DFT results

| Compound | Space group | System | Functional | Remark | Calculated band gap [eV] | observed |
|---|---|---|---|---|---|---|
| Tl₂BiP₂S₇ | C2/c | - | LDA | - | 1.83 | - |
| Tl2S | R3 | on the r2SCAN+rVV10 structure | LC-ωPBE | - | 5.01 | band gap 1.12 eV (anti-CdI2-type superstructure, optical absorption) |
| Bi₂I₄O₁₃ | P2₁2₁2₁ | based on the r2SCAN crystal structure | LC-ωPBE | - | 9.56 | - |
| ZnWO4 | P2/c | - | B3LYP | - | 4.73 | - |
| rocksalt SrSe | - | cell and ions relaxed in r2SCAN+rVV10 | DD-r2SCANH with spin-orbit coupling | - | 3.66 | band gap 3.81 eV (NaCl structure, 2 K, indirect, X-Gamma) |
| Tl₄CdI₆ | P4/mnc | - | revTPSS | - | 2.09 | optical gap 2.8 eV (at an unstated temperature) |
| scheelite-type PbWO₄ | I4₁/a | - | HSE06+D3 | D3 may have made this false | 4.40 | band gap 3.9 eV (scheelite) |
| zincblende InSb | F4̄3m | cell and ions relaxed in r2SCAN+rVV10 | QSGW | - | 0.37 | band gap 0.17 eV (ZnS type, 298 K) |
| wolframite-type MgMoO4 | P2/c | - | PBE+D3 | - | 2.52 | MgMoO4 (C2/m): band gap 4.97 eV (single crystal, optical absorption edge) |
| Na₂ZnGe₂Se₆ | I4/mcm | cell and ions relaxed in r2SCAN+rVV10 | CAM-B3LYP | - | 4.86 | Na2ZnGe2Se6 (tetragonal): band gap 2.36 eV |
| cadmium thiogallate (CdGa₂S₄) | - | based on the r2SCAN crystal structure | HLE17 | - | 2.92 | band gap 3.54 eV (photoconductivity response) |
| TaCl₄ | C2/m | - | HSE06, corrected for spin-orbit coupling | - | 2.26 | - |
| Re2O7 | P212121 | - | HSE06 | it relaxed far from the starting structure | 4.39 | - |
| PtAs₂ | Pa3̄ | - | HSE06+D3 | - | 0.91 | band gap 0.8 eV (polycrystal, thermal gap, approximate, sintered sample, from 700-1000 K data, resistivity vs temperature) |
| cubic Tl₂O₃ | - | - | SCAN | - | 0.00 | band gap 1.6 eV (avicennite) |
| BaNd₂ZnO₅ | I4/mcm | - | PBE | 4f levels left out | 3.07 | - |
| perite (PbBiO₂Cl) | - | based on the r2SCAN crystal structure | DD-r2SCANH with spin-orbit coupling | - | 3.54 | optical gap 2.45 eV (at an unstated temperature, by diffuse reflectance, on a powder) |
| rocksalt RbBr | - | cell and ions relaxed in r2SCAN+rVV10 | HSE06 with spin-orbit coupling | - | 5.36 | band gap 7.2 eV (rock salt, mostly low-temperature values) |
| B1 RbI | - | - | HSE06 | - | 4.76 | band gap 6.0 eV (rocksalt, 80 K, direct, Γ15(3/2)-Γ1 interband threshold, optical absorption) |
| CaI₂ | P3̄m1 | cell and ions relaxed in r2SCAN+rVV10 | G₀W₀@r2SCAN | - | 6.20 | band gap 6.0 eV |
| ordered Ba₀.₆Sr₀.₄TiO₃ | C2/m | based on the r2SCAN crystal structure | HSE06 | - | 3.25 | Ba0.6Sr0.4TiO3 (alloy, Pm-3m): optical gap 3.1 eV (ceramic, UV-vis absorption) |
| Cr₂SiO₄ | Fddd | - | revTPSS | - | 1.93 | - |
| ThO₂ | Fm3̄m | based on the r2SCAN crystal structure | G₀W₀@r2SCAN, plus r2SCAN's shift by spin-orbit coupling | - | 6.84 | band gap 5.75 eV |
| half-Heusler TiPtSn | F4̄3m | - | rVV10 | - | 0.75 | - |
| α-FeP₄ | - | based on the r2SCAN crystal structure | r2SCAN with spin-orbit coupling | - | 1.23 | band gap 0.32 eV (monoclinic, 300 K, thermal gap, twice the resistivity activation energy, resistivity vs temperature) |
| YbPO4 | I41/amd | - | AM05 | - | 0.00 | - |
| pyrite-type ZnS₂ | - | based on the r2SCAN crystal structure | TASK | - | 2.27 | band gap 2.7 eV |
| Na₂ZnSn₂S₆ | Fdd2 | cell and ions relaxed in r2SCAN+rVV10 | PBE0 | - | 3.52 | band gap 2.71 eV (orthorhombic) |
| KY(TeO3)2 | Pnma | - | PBE0 | - | 5.15 | - |
| BaV₂O₆·H₂O | P2₁2₁2₁ | based on the r2SCAN crystal structure | HISS | - | 5.45 | - |
| α-MgH2 | P42/mnm | on the r2SCAN structure | QSGW with the vertex | - | 6.39 | - |
| Bi3(TeO6)(BO3) | P63 | on the r2SCAN structure | LAK | - | 3.54 | - |